Within B1WC, In3PAsSb (Pm, monoclinic) (-3.6% axial strain along [100] at fixed cross-section) is found to have a calculated band gap of 0.4 eV.
Within PBEsol, W6Si3C2N (P2, monoclinic) (biaxially strained by +1% in the (001) plane) is found to have a calculated band gap of 0.0 eV.
VSTe (P2/m, monoclinic) was studied in HSE06, where its calculated band gap equals 0.0 eV.
SrLaVO4 (strontium lanthanum vanadium oxide) (Fmm2, orthorhombic) was studied in HISS (remark: doubtful: the cells may be in different spin or electronic states, so their differences needn't come from the stated change), where its calculated band gap equals 2.3 eV.
Within r²SCAN+D3(BJ), C6H4Br2O2Se (Pc, monoclinic) (at p = 1.5 GPa) is found to have a calculated band gap of 3.1 eV.
sulfur dioxide (SO2) (Aea2, orthorhombic) was studied in GW (G0W0@r²SCAN), where its calculated band gap equals 7.0 eV.
Within evGW0@r²SCAN, ReTe2Cl12 (P-1) is found to have a calculated band gap of 2.9 eV.
In4Ga2P3As3 (P3m1, trigonal) was studied in HSE06, where its calculated band gap equals 0.8 eV.
barium titanium selenide (BaTiSe3) (I4/mcm, tetragonal) (using the BaZrSe3 cell parameters) was studied in MS-PBEl, where its calculated band gap equals 0.3 eV. In the lab, unstrained BaTiSe3 (P31c) shows a band gap of 0.2 eV (lowest absorption edge in polarised infrared transmission).
Within HSE06, CaSnC2O6 (R-3, rhombohedral) is found to have a calculated band gap of 4.8 eV.
Within PBEsol, Co3AsO8 (R-3m, rhombohedral) is found to have a calculated band gap of 0.0 eV.
Within MS-B86bl, intermetallic Fe2PtPd3Ni2 (Pmmm, orthorhombic) is found to have a calculated band gap of 0.0 eV.
MgCdHg2Se4 (P-1) (-1.2% biaxial strain in the (010) plane) was studied in LC-ωPBE, where its calculated band gap equals 6.6 eV.
Within MS0, TlLiHgTe2 (thallium lithium mercury telluride) (I-4m2, tetragonal) is found to have a calculated band gap of 0.8 eV.
Within PBEsol, WMoP2Sb2 (Cm, monoclinic) (biaxially strained by -1.2% in the (001) plane) is found to have a calculated band gap of 0.0 eV.
PdNb2S6 (palladium niobium sulfide) (C2/m, monoclinic) (-2% uniaxial strain parallel to [010]) was studied in HSE06+D3(BJ), where its calculated band gap equals 0.0 eV.
Within WC, tetragonal strontium titanate is found to have a calculated band gap of 1.9 eV. In experiments on SrTiO3 (I4/mcm), the band gap is 3.25 eV (perovskite, single crystal, 8 K, time-gated photoluminescence).
Ge4Si7C (Pm, monoclinic) was studied in SG4, where its calculated band gap equals 0.0 eV.
intermetallic Cu5Au5Sn2 (P2, monoclinic) (at p = 5 GPa) was studied in HSEsol, where its calculated band gap equals 0.0 eV.
SrTlO6I (P312) was studied in HSE06, where its calculated band gap equals 3.4 eV.
Within vdW-DF-cx, Ta4IrRhCo2 (Amm2) is found to have a calculated band gap of 0.0 eV.
2H-tantalum disulfide (+2.4% uniaxial strain parallel to [1-100]) was studied in GW (G0W0@PBE), where its calculated band gap equals 0.0 eV.
intermetallic Hf5WZn2 (I4/mmm, tetragonal) was studied in HISS, where its calculated band gap equals 0.0 eV.
Within PBEsol, Co2NiAl5 (I4mm) is found to have a calculated band gap of 0.0 eV.